Within PBE, CaMgSeTe [No. 160] is found to have a lowest optical-branch frequency at the BZ center (negative for an imaginary mode) of 88.24 cm^-1.

InAlO3 [Pm-3m] (at 3 GPa) was studied in PBE, where its computed E_gap equals 0.00 eV.

Within HSE06@PBE, CuPt-ordered GaAlAs₂ is found to have a computed E_gap of 1.36 eV.

Within PET-OMat-S (machine-learned potential), Si3C2Ge [Pmm2] (remark: without LO-TO splitting) is found to have a highest optical phonon frequency at Γ of 756 cm^-1.

HfV₂TaN₄ (hafnium vanadium tantalum nitride) [No. 156] (constrained to the HfTi₂TaN₄ lattice) was studied in PBE, where its average DOS within approximately ±0.4 eV of the Fermi level equals 0.497 states/eV per atom.

cubic LaAlO3 [Pm-3m] (+2% biaxial strain in the (111) plane, other dimensions held) was studied in RPBE+D3, where its computed smallest direct gap equals 3.557 eV. Experiment gives unstrained LaAlO3 (rhombohedral perovskite, R-3c) a band gap of 5.5 eV (single crystal, 300 K, VUV optical absorption).

Mn₃Au₃O₈ (manganese gold oxide) [No. 155] was studied in PBE, where its crystal density equals 8.046 g/cc, its mean nearest-neighbour (NN) spacing equals 1.961 Å, its a-axis length equals 7.996 Å and its ⟨d⟩ from the Mn site to its 4 NNs equals 1.934 Å.

Ta3Ge [Pm-3m] was studied in PET-OMat-S (machine-learned potential), where its volume per atom equals 17.4 Å³ per atom.

Within PBEsol, EuGe2-type calcium disilicide (-1.5% (112̄0) biaxial strain) is found to have an a-axis length of 3.836 Å, a unit cell dimension c of 4.760 Å, a crystal density of 2.603 g/cc, a mean nearest-neighbour (NN) spacing of 2.556 Å, a minimum first-shell coordination distance d_min of Si of 2.360 Å and a d_max from Si to its first coordination shell of 2.382 Å. When unstrained CaSi2 (P-3m1) is measured, a = 3.85, c = 5.2 Å (diffraction). When unstrained CaSi2 (R-3m) is measured, the density is 2.5 g/cm³ (298 K).

Within PBE, AgBiTa₄O₁₂ (silver bismuth tantalum oxide) [No. 2] is found to have a crystal density of 6.598 g/cc, a mean nearest-neighbour (NN) spacing of 1.911 Å, an a-axis length of 5.696 Å, a cell parameter along the b axis of 7.671 Å, a unit cell dimension c of 7.713 Å and a ⟨d⟩ from the Ta site to its 5 NNs of 1.970 Å.

SiGeO4 [F-43m] was studied in PBE, where its electron band mass equals 0.46 m0.

Within PBEsol, K₂SnGeBr₆ [No. 6] is found to have a volume per atom of 33.9 Å³ per atom.

A two-dimensional structure of Sn₃S₄Se₂ was studied in PBE, where its computed E_gap equals 1.08 eV.

Within LDA, the Pd-Cu-In compound Pd₂CuIn [No. 187] (at 4 GPa) is found to have a volume per atom of 14.7 Å³ per atom.

face-centered cubic yttrium was studied in revTPSS, where its average DOS within approximately ±0.2 eV of the Fermi level equals 1.574 states/eV per atom, its mean carrier speed at the Fermi energy equals 3.469 10⁵ m/s, its GH equals 24.46 GPa, its isotropic Young's modulus in the Voigt–Reuss–Hill (VRH) scheme equals 60.98 GPa, its elastic constant C11 equals 59.38 GPa and its elastic constant C12 equals 30.45 GPa. Measurements on Y (hcp, P63/mmc) find a shear modulus of 25.8 GPa and a Young's modulus of 63.5 GPa (298 K).

Sr₂HfTiO₆ (strontium hafnium titanium oxide) [No. 25] (+1.5% (010) biaxial strain) was studied in PBE (remark: doubtful), where its orientationally averaged effective hole mass (harmonic average) equals 1.311 m0.

Within GFN1-xTB (tight binding), cubic boron monoarsenide is found to have a volume per atom of 13.1 Å³ per atom. As measured, BAs (F-43m) has a volume of 13.63 Å³/atom (diffraction).

ScInAlN₃ (scandium indium aluminum nitride) [No. 107] was studied in rSCAN (remark: doubtful), where its electron band mass equals 0.36 m0.

Pb₃HfTi₂O₉ (lead hafnium titanium oxide) [No. 8] was studied in PBE+rVV10L (remark: doubtful: it includes the strain energy of another functional's geometry), where its formation energy per atom equals -2.46 eV per atom.

Within PBE, B₂S₂Te [No. 109] (at 1.5 GPa) is found to have an electron band mass of 1.04 m0.

nickel disilicide [No. 225] (+3% (001) biaxial strain) was studied in LDA (remark: without LO-TO splitting), where its highest optical phonon frequency at Γ equals 383 cm^-1.

Within PBE, Cu₃SbP₂Cl₂ [No. 42] is found to have an a-axis length of 6.460 Å, a cell parameter along the b axis of 8.544 Å, a unit cell dimension c of 12.05 Å, a crystal density of 4.446 g/cc and a mean nearest-neighbour (NN) spacing of 2.327 Å.

WCrN2 [P3m1] was studied in PET-OMat-S (machine-learned potential), where its volume per atom equals 9.4 Å³ per atom.

Within PBEsol, dizirconium silicide [No. 140] (+3% (001) biaxial strain) is found to have a strain perpendicular to the (001) plane of -1.760 %.

Within r2SCAN+D3(BJ)-ATM, tetragonal rutile tin(IV) oxide is found to have a volume per atom of 12.0 Å³ per atom. Experiment gives SnO2 (P42/mnm) a volume of 11.97 Å³/atom (diffraction).

Ba2SrCrO5 [I4/mcm] was studied in PBE+U, where its a-axis length equals 7.241 Å and its unit cell dimension c equals 11.77 Å.

Within HSE06@PBE, HfPbSi₂O₈ [No. 119] is found to have a computed smallest direct gap of 2.677 eV.

Within rev-vdW-DF2, 2H-molybdenum(IV) telluride (+1.5% (0001) biaxial strain) is found to have a strain perpendicular to the (0001) plane of -0.796 %.

zincblende manganese mononitride (+1% (110) biaxial strain) was studied in PET-OMat-S (machine-learned potential), where its volume per atom equals 10.0 Å³ per atom.

Within GW (G₀W₀@PBE), FeSi-type osmium monosilicide (+2% (111) biaxial strain) is found to have a computed E_gap of 0.80 eV. Experiment gives unstrained OsSi (P213) a band gap of 0.34 eV (direct).

Co₂RuPd₂Si₅ (cobalt ruthenium palladium silicide) [No. 99] was studied in PBE (remark: doubtful: it includes the strain energy of another functional's geometry), where its formation energy per atom equals -0.33 eV per atom.

Within LAK, zincblende gallium(III) antimonide [No. 216] is found to have a computed smallest direct gap of 0.159 eV. As measured, it has a band gap of 0.7 eV (zincblende, 300 K).